compound; symmetry; system; functional; remark; result; experiment
AlBN₂; P4̄m2, #115; ε_biax = -1.2% in the (001) plane; DFT-LDA; -; conduction-band effective mass 0.42 m_0; -
TaC; P63/mmc; -; r2SCAN meta-GGA; -; volume per atom 13.1 A^3/atom; TaC (Fm-3m): volume = 11.04 Å³/atom (diffraction)
Na₆ZnTl₂; C2/m, #12; -; DFT (PBE); -; volume per atom 30.1 A^3/atom; -
anatase (TiO₂); -; ε_biax = -3% in the (110) plane; GFN1-xTB (tight binding); -; volume per atom 9.8 A^3/atom; unstrained TiO2 (I41/amd): volume = 11.17 Å³/atom (diffraction)
Si₃Ge₂C₃; Cmm2, #35; ε_biax = -1.5% in the (001) plane; GFN1-xTB (tight binding); -; theoretical Eg^dir 0.301 eV; -
CaZnSn2; P4/mmm; -; PET-OMat-S (machine-learned potential); -; lowest ω_opt(Γ) (< 0 if imaginary) 48.61 cm⁻¹; -
ReVS₂Se₂; P3m1, #156; -; DFT (PBE); doubtful: it includes the strain energy of another functional's geometry; enthalpy of formation -0.52 eV atom⁻¹; -
B2NP; P-6m2; -; DFT-LDA; doubtful: it includes the strain energy of another functional's geometry; enthalpy of formation 0.09 eV atom⁻¹; -
Zn₄S₃Te; Cm, #8; pressurized to 6 GPa; HSE06@PBE; -; theoretical bandgap 1.94 eV; -
Cd₂SSe; Cm, #8; ε_biax = -1% in the (100) plane; DFT (PBE); -; conduction-band effective mass 0.09 m_0; -
Ti2ZrVSe8; P-3m1; -; rVV10; -; volume per atom 22.9 A^3/atom; -
Ga3ScO6; Cm; -; DFT (PBE); -; average nearest-neighbor distance at the 6-coordinate Sc site 2.120 Å; -
Mg₂Zn₅O₇; Cm, #8; ε_biax = +2.4% in the (001) plane; DFT (PBEsol); -; volume per atom 12.2 A^3/atom; -
LaEuP2O8; I-4m2; +2% biaxial strain in the (110) plane; DFT (PBEsol); -; strain perpendicular to the (110) plane -3.123 %; -
AuCl; -; sheet, -0.5% biaxial strain in its plane; PBE+D3; -; theoretical Eg^dir 2.139 eV; -
K₂AgBi; Cmcm, #63; -0.75% uniaxial strain parallel to [100]; DFT (PBE); -; "distance from Bi to its farthest first-shell neighbor 2.821 Å; avg. transverse strain εT 0.105 %"; -
La₃Ag; P6₃/mmc, #194; pressurized to 1 GPa; DFT (PBEsol); -; "lattice constant a 7.104 Å; c 5.161 Å; density ρ 7.723 g/cm^3; average distance from each atom to its closest neighbor 3.217 Å; minimum first-shell distance around Ag 3.217 Å; distance from Ag to its farthest first-shell neighbor 3.554 Å"; -
Sn₂GeS₃; P3̄m1, #164; -; DFT (PBE); -; lowest ω_opt(Γ) (< 0 if imaginary) -84.41 cm⁻¹; -
In₅P₃Sb₂; Cm, #8; ε_biax = +1.2% in the (001) plane; DFT (PBEsol); -; theoretical bandgap 0.00 eV; -
In₂GaAlAs₄; Pm, #6; -; SevenNet-0 (machine-learned potential); -; volume per atom 26.6 A^3/atom; -
Ga₄AlSb₅; I4̄, #82; -; DFT (PBEsol); doubtful; density ρ 5.286 g/cm^3; -
AgCrS₂; R3m, #160; ε_biax = -2% in the (0001) plane; HSEsol; -; magnetic moment per atom 0.75 Bohr magnetons per atom; -
chalcopyrite AgGaS₂; I4̄2d, #122; ε_biax = +1% in the (001) plane; PBE0@PBE; -; theoretical bandgap 2.65 eV; unstrained AgGaS2 (chalcopyrite, I-42d): band gap = 2.73 eV (300 K)
Cu₂H₂OS; Pm, #6; -1.6% uniaxial strain parallel to [010]; DFT (PBE); -; "strain energy Es 0.491 meV/atom; uniaxial tensile stress (negative in compression) -0.783 GPa"; -
K2MnF4; I4/mmm; -; r2SCAN meta-GGA; -; theoretical bandgap 3.00 eV; -
ZnGeO₃ ilmenite; -; -; HSE06@PBE; -; theoretical Eg^dir 4.070 eV; -
PtPdSi₂; P2₁/m, #11; -; DFT (PBEsol); doubtful: it includes the strain energy of another functional's geometry; enthalpy of formation -0.68 eV atom⁻¹; -
Nb₂O₅; Pmm2, #25; -; DFT (PBEsol); -; "density ρ 5.126 g/cm^3; average distance from each atom to its closest neighbor 1.916 Å; lattice constant a 3.807 Å; b-axis lattice constant 7.314 Å; c 6.184 Å; mean distance between the Nb site and its first-shell neighbors 1.994 Å"; Nb2O5 (phase not stated): density = 4.47 g/cm³
L10 NiCu; P4/mmm; -; DFT (PBE); doubtful; electronic DOS in a window of about ±0.2 eV centered on the Fermi energy 1.207 states/eV per atom; -
wurtzite MgO; P63mc; +3% biaxial strain in the (11-20) plane, other dimensions held; MACE-MPA-0 (machine-learned potential); -; lowest ω_opt(Γ) (< 0 if imaginary) 167.0 cm⁻¹; -
Ca₂FeSnO₆; P4/mmm, #123; -; DFT (PBEsol); doubtful; "electronic DOS in a window of about ±0.2 eV centered on the Fermi energy 0.120 states/eV per atom; spin polarisation in the vicinity of the Fermi level -26.12 %"; -
vacancy-ordered double perovskite Rb₂WCl₆; -; -; DFT (PBEsol); -; "lattice constant a 9.816 Å; density ρ 3.986 g/cm^3; average distance from each atom to its closest neighbor 2.607 Å; minimum first-shell distance around Cl 2.360 Å; distance from Cl to its farthest first-shell neighbor 2.360 Å"; a = 10.02 Å (synchrotron powder X-ray diffraction)